According to DFT-HSE06, Li$_{2}$HPS$_{4}$ (P1) has a computed smallest direct gap of 3.776 eV. At the DFT-HSE06 level, Al$_{2}$Sc$_{2}$YN$_{5}$ (C2/m) (under biaxial strain of -0.5% in the (001) plane) shows a computed smallest direct gap of 2.274 eV. According to PBE0, Tl$_{2}$LaAcTe$_{3}$Se (C2/m) (under biaxial strain of -0.5% in the (001) plane) has a computed smallest direct gap of 2.636 eV. According to DFT-HSE06, Zn$_{2}$SrTl$_{2}$S$_{4}$ (C2/m) has a computed smallest direct gap of 2.710 eV. According to PBEsol+D3(BJ), BaSnF6 (Fm-3m) ((111)-plane biaxial strain: -0.8%) has a computed smallest direct gap of 5.874 eV. According to r2SCANh, B$_{2}$Al$_{2}$P$_{3}$Sb (Cm) has a computed smallest direct gap of 1.449 eV. At the DFT (LDA) level, chalcopyrite CuGaS2 (I-42d) shows a computed smallest direct gap of 1.087 eV. Measurements on it find a band gap of 2.4 eV. According to DFT-HSE06, NbSnSrNaO$_{6}$ (F$\bar{4}$3m) has a computed smallest direct gap of 5.117 eV. At the DFT (LDA) level, Sr2AgO2I (R-3m) shows a computed smallest direct gap of 2.821 eV. At the DFT (LDA) level, AlKSe$_{2}$ (I$\bar{4}$2d) (under an applied pressure of 8 GPa) shows a computed smallest direct gap of 2.555 eV. At the DFT-HSE06 level, SrZrN2 (I-42d) shows a computed smallest direct gap of 3.401 eV. According to DFT-PBEsol, BiScPb$_{2}$O$_{6}$ (R$\bar{3}$) (+1.5% [0001] uniaxial strain) has a computed smallest direct gap of 1.323 eV. At the PBEsol+D4 level, C$_{2}$H$_{2}$N$_{2}$O (Pnma) shows a computed smallest direct gap of 3.742 eV. According to DD-r2SCANH, ZrBaO$_{3}$ (I4/mcm) (shear strain of +6.75% between the [100] and [001] directions) has a computed smallest direct gap of 5.307 eV and a median energy of the optical transitions of 10.70 eV. Experimentally, unstrained ZrBaO3 (cubic perovskite, Pm-3m) has a smallest direct gap of 4.86 eV (UV-visible transmittance). According to GW (G0W0 from PBE), AlB5N6 (P3m1) has a computed smallest direct gap of 6.542 eV. At the DFT-HSE06 level, GaLaO$_{3}$ (Imma) shows a computed smallest direct gap of 5.344 eV. In the lab, GaLaO3 (Pnma) shows a band gap of 4.4 eV. At the DFT-PBEsol level, InGa3Al2N6 (C222) (-1% biaxial strain in the (001) plane) shows a computed smallest direct gap of 1.781 eV. According to HSE06+D3, C$_{12}$H$_{8}$O$_{2}$S (C2/c) (under an applied pressure of 0.5 GPa) has a computed smallest direct gap of 3.773 eV. According to r2SCANh, WO3 (Pbcn) (at 4 GPa) has a computed smallest direct gap of 2.767 eV. In the lab, WO3 (P21/c) at ambient pressure shows a smallest direct gap of 3.5 eV (direct optical gap, photoelectrochemical). According to LAK, chalcopyrite CdGeAs$_{2}$ (remark: doubtful: the gap is so narrow that the bands may be crossed or inverted) has a computed smallest direct gap of 0.137 eV. Experiment gives it a band gap of 0.54 eV (chalcopyrite). According to DFT-HSE06, Mg2Si2SbPAs2 (P1) has a computed smallest direct gap of 1.497 eV. According to DFT-HSE06, AlAgS$_{2}$ (P3m1) has a computed smallest direct gap of 2.958 eV and a hole mass (harmonic mean over directions) of 0.660 m_e. Measurements on AlAgS2 (chalcopyrite, I-42d) find a band gap of 3.13 eV. At the rev-vdW-DF2 level, HfSn$_{3}$S$_{3}$Se$_{5}$ (P3m1) shows a computed smallest direct gap of 0.920 eV. At the DFT-PBEsol level, CdCaPH (P6$_{3}$mc) shows a computed smallest direct gap of 1.460 eV. According to HSE06+D3, C$_{6}$H$_{16}$O$_{14}$ (P$\bar{1}$) (under an applied pressure of 4 GPa) has a computed smallest direct gap of 7.501 eV. At the RS-DDH level, cubic perovskite InLaO$_{3}$ shows a computed smallest direct gap of 4.744 eV. At the evGW@r2SCAN level, C6H8B2O4 (P-1) (+2.4% biaxial strain in the (010) plane, other dimensions held) shows a computed smallest direct gap of 6.766 eV. According to HSEsol, Ga2Al2PSb3 (C2) has a computed smallest direct gap of 1.395 eV. According to TM, KZnCdBO3Cl2 (R3) (at 0.5 GPa) has a computed smallest direct gap of 3.570 eV. At the HSE06+D3(BJ) level, Tl2O (R-3m) shows a computed smallest direct gap of 1.278 eV. At the M06-SX level, Zn$_{2}$Hg$_{4}$SeTe$_{5}$ (Cm) shows a computed smallest direct gap of 0.485 eV. At the TASK level, Sb$_{2}$Se$_{2}$Te (R3m) (shear strain of +0.75% between the [11$\bar{2}$0] and [1$\bar{1}$00] directions) shows a computed smallest direct gap of 0.763 eV.